First-principles data

BLYP+U gives CuGaSn2O6 (space group R3) (remark: doubtful: the gap is so narrow that the bands may be crossed or inverted) a computed smallest direct gap of 0.110 eV.
r2SCAN meta-GGA gives ZnS (space group P3m1) a volume of 19.6 Å³ per atom. As measured, ZnS (P63mc) has a volume of 19.81 Å³/atom (diffraction).
r²SCAN+D4 predicts that KAgO2 (space group Cmcm) has a static dielectric constant of 6.5.
SevenNet-0 (machine-learned potential) predicts that Ta3NbN4 (space group Pmm2) has a lowest optical phonon at the zone centre (negative if imaginary) of 113.0 cm⁻¹.
HSE06 hybrid DFT predicts that YPt2Au3 (space group Imm2) has a computed band gap of 0.00 eV.
r²SCAN+SOC gives kesterite CuAgZnSnS4 an energy of mixing from Cu2ZnSnS4 and Ag2ZnSnS4 in the I-4 structure of 11.48 meV/atom.
HSEsol+SOC predicts that PbSnSSe (space group P2/m) (under biaxial strain of -1.6% in the (010) plane) has a volume of 25.1 Å³ per atom.
HSE06 hybrid DFT predicts that La3Pt6Cu2Au (space group C2/m) (remark: doubtful: the cell and its end members may not have kept one structure) has an energy of mixing from LaPt2Au and LaPt2Cu in the P4/mmm structure of 2.609 meV/atom.
r2SCAN meta-GGA gives KTaF6 (space group Fm-3m) (in the unit cell of TlTaF6) (remark: doubtful: two programs disagree under PBEsol) a lowest optical phonon at the zone centre (negative if imaginary) of 47.17 cm⁻¹.
HSE03 predicts that TiNH (space group F-43m) (sheared by +4.5% between the [001] and [110] axes) has a lowest optical phonon at the zone centre (negative if imaginary) of 212.9 cm⁻¹.
optPBE-vdW predicts that TaPtAl (space group Imma) has a computed band gap of 0.00 eV.
DFT (PBEsol) predicts that Cu2NiCo (space group P4/mmm) has a density of states within about 0.2 eV of the Fermi level of 1.477 states/eV per atom, a mean Fermi velocity of 1.978 10⁵ m/s, a spin polarisation near the Fermi level of -77.37 %, a shear modulus (Hill average) of 67.07 GPa, a Young's modulus (Hill average) of 180.4 GPa and an elastic constant C11 of 243.3 GPa.
HSE06 hybrid DFT predicts that AgInAl3 (space group I4mm) (remark: doubtful) has a density of states within about 0.4 eV of the Fermi level of 0.239 states/eV per atom.
HSE03 gives CdHg3SeTe3 (space group Amm2) a computed band gap of 0.00 eV.
HSE12s predicts that RbLiMg3O4 (space group Cm) has a computed smallest direct gap of 5.449 eV.
r2SCAN meta-GGA predicts that K4Na2PAs (space group P-6m2) has a lowest optical phonon at the zone centre (negative if imaginary) of 60.56 cm⁻¹.
r2SCAN meta-GGA predicts that Ba2HgO2Cl2 (space group C2/m) has an electron effective mass of 0.63 electron masses.
DFT (PBEsol) gives PtPd3 (space group Cmmm) a density of states within about 0.2 eV of the Fermi level of 1.990 states/eV per atom, a mean Fermi velocity of 2.737 10⁵ m/s, a Drude plasma energy (mean over directions) of 7.142 eV and a resistivity times mean free path, ρλ (mean over directions) of 4.453 10⁻¹⁶ Ω m².
r2SCAN meta-GGA gives K2BaSnI6 (space group R3) (-1.6% uniaxial strain parallel to [11-20]) an energy relative to the unstrained cell of 0.366 meV/atom and a uniaxial stress, positive in tension of -0.145 GPa.
r2SCAN meta-GGA gives Ti2TaCu3 (space group Pmmm) a formation energy of 0.02 eV per atom.
MACE-MPA-0 (machine-learned potential) gives TaNbAs4 (space group Cm) (+1.5% uniaxial strain parallel to [001]) (remark: without LO-TO splitting) a highest zone-center phonon of 258 cm⁻¹.
TM predicts that Ti3MoC2As2 (space group P3m1) has a density of states within about 0.2 eV of the Fermi level of 0.237 states/eV per atom.
r²SCAN+SOC gives Sc8Zr2LiZn (space group I4/mmm) a formation energy of -0.03 eV per atom.
HSE06+D3(BJ) predicts that LaHBr2 (space group P6_3/mmc) has a computed smallest direct gap of 4.851 eV.
HSE06+D3(BJ) predicts that 2H-WS2 (space group P6_3/mmc) (under biaxial strain of +1% in the (0001) plane) has a computed smallest direct gap of 2.096 eV. In experiments on WS2 (P63/mmc), the smallest direct gap is 1.97 eV (roughly, as the A exciton's energy, at an unstated temperature, by spectroscopic ellipsometry, on exfoliated multilayer flakes).
PET-MAD-S 1.6 (machine-learned potential) gives HfPt2 (space group I4/mmm) a formation energy of -1.11 eV per atom.
r2SCAN meta-GGA predicts that RhAl3 (space group Cmcm) has an electron-phonon coupling constant λ of 0.228 and an electrons' mean free path at 300 K of 16.82 nm.
HSE06 hybrid DFT predicts that double perovskite Sr2AlTaO6 (-1.2% uniaxial strain parallel to [001]) has a computed smallest direct gap of 5.222 eV, an energy relative to the unstrained cell of 1.406 meV/atom and a uniaxial stress, positive in tension of -3.254 GPa.
PBEsol+SOC gives CsSnH (space group P2_1/m) a transverse speed of sound in a polycrystal of 1.163 km/s and an elastic Debye temperature of 121.3 K.
HSE03 predicts that AgSnGaF6 (space group P312) (under biaxial strain of -3% in the (11-20) plane) has a computed band gap of 3.90 eV.
N12 gives Mg2CdZnO4 (space group R-3m) (at 10 GPa) a volume of 9.6 Å³ per atom.
optB88-vdW predicts that Sc3Te2Se (space group P-3m1) (-4.5% uniaxial strain parallel to [0001]) has a volume of 23.8 Å³ per atom.